{"formula": "delta′-niobium(III) nitride", "xc": "hybrid DFT (HSE06)", "calculated energy band gap [eV]": 0.00, "experiment": "NbN (δ, cubic, Fm-3m): band gap 0 eV (a metal, no gap)"}
{"formula": "orthorhombic Ta5Ru", "sg": "Cmmm", "xc": "DFT (PBEsol)", "formation energy per atom [eV/atom]": -0.17}
{"formula": "rhombohedral cadmium metatitanate", "sg": "R3c", "xc": "hybrid DFT (HSE06)", "calculated energy band gap [eV]": 4.09, "experiment": "CdTiO3 (Pnma): band gap 2.8 eV (powder, diffuse reflectance)"}
{"formula": "tetragonal Hf4ZnSn", "sg": "P4/nmm", "case": "2/2 superlattice", "xc": "MACE-MPA-0 (machine-learned potential)", "Voigt–Reuss–Hill shear modulus [GPa]": 30.26, "E_Hill [GPa]": 81.47, "Poisson's ratio (Hill)": 0.346, "longitudinal wave speed c_L in a polycrystal [km/s]": 3.289, "polycrystalline transverse sound velocity [km/s]": 1.595, "Debye temperature from elastic constants [K]": 193.8}